Task: estimate the HSE result for MnIrCu2 [#139].
Answer: calculated band-gap energy 0.00 eV

Task: estimate the r²SCAN result for SnHg4S2Te3 [Cm].
Answer: calculated band-gap energy 0.00 eV

Task: estimate the HSE result for Zn8Se3Te5 [#156].
Answer: electron band mass 0.15 m_0

Q: What does r²SCAN give for Mg5S2SeTe2 [#160]?
A: The softest optical mode frequency at q = 0 (negative if unstable) is 29.83 cm-1.

Q: What does AM05 give for SnSi4 [#166]?
A: The atomic volume is 22.8 Å³/atom.

Task: estimate the GGA-PBEsol result for Pt4GeSi [#123].
Answer: ΔHf -0.58 eV per atom

Task: estimate the DFT-LDA result for cadmium orthostannate [#12].
Answer: ΔHf -1.58 eV per atom

Task: estimate the r²SCAN result for Ga3AlPAs3 [P3m1] (+2% biaxial strain in the (0001) plane).
Answer: calculated band-gap energy 0.99 eV

Q: What does r²SCAN give for MgZn3Se4 [#6]?
A: The calculated band-gap energy is 2.11 eV.

As measured, ZnSe0.5Te0.5 (alloy, F-43m) has a band gap of 2.3 eV.
Q: What does DD-RSH-CAM give for Zn2SeTe [P-4m2]?
A: The calculated smallest direct gap is 2.176 eV.

Q: What does DFT-LDA give for V3S2 [I4/mmm]?
A: The atomic volume is 13.5 Å³/atom.

Task: estimate the DFT-LDA result for MgGeN2 [P63/mmc] (remark: doubtful: it includes the strain energy of another functional's geometry).
Answer: ΔHf -0.03 eV per atom

Task: estimate the r²SCAN result for AgNiTe2 [#166].
Answer: atomic volume 21.7 Å³/atom

Q: What does GGA-PBEsol give for Sr3Ca3CoCu2Al3 [#8]?
A: The D(E) averaged from about 0.4 eV below to about 0.4 eV above EF is 0.882 states/eV per atom.

As measured, unstrained SnO2 (P42/mnm) has a band gap of 3.6 eV (300 K, optical).
Q: What does Hartree-Fock give for cassiterite (stannic oxide) (ε_biax = +1.2% in the (110) plane)?
A: The calculated smallest direct gap is 11.76 eV.

Task: estimate the PET-MAD-S 1.6 (machine-learned potential) result for BeZn5Se6 [#156].
Answer: atomic volume 21.9 Å³/atom

Task: estimate the GGA-PBEsol result for TaAg3 [#187].
Answer: basal-plane resistivity due to electron-phonon scattering at room temperature 10.89 micro-ohm cm, 300 K lattice-scattering resistivity along c 28.44 micro-ohm cm, electron-phonon coupling constant λ 0.458 and electron mean free path at room temperature 9.694 nm

Task: estimate the r2SCAN+rVV10 result for HfWS2Te2 [P-6m2].
Answer: ρ 7.929 g/cm^3, mean nearest-neighbour distance 2.643 Å, lattice parameter a 3.528 Å, cell parameter along the c axis 13.24 Å and mean bond length between the W site and its 6 nearest neighbours 2.723 Å

Q: What does GGA-PBEsol give for SrAg2SiSe4 [I-42m]?
A: The softest optical mode frequency at q = 0 (negative if unstable) is -32.03 cm-1.

Task: estimate the r²SCAN result for Mg5ZnS2Te4 [#156] (ε_biax = +2.4% in the (0001) plane).
Answer: atomic volume 29.9 Å³/atom

Q: What does PET-MAD-S 1.6 (machine-learned potential) give for Ge5SSe4 [#12]?
A: The bulk elastic modulus is 58 GPa.

Q: What does r²SCAN give for TaNbAs4 [Cm] (-1.5% uniaxial strain along [001]) (remark: without LO-TO splitting)?
A: The highest phonon wavenumber at q = 0 (without LO–TO splitting) is 292 cm-1.

Task: estimate the OFR2 result for TaMoRuPt [#47].
Answer: atomic volume 15.2 Å³/atom

Q: What does DFT-LDA give for titanium tin carbide [#160] (remark: doubtful: it includes the strain energy of another functional's geometry)?
A: The ΔHf is -0.79 eV per atom.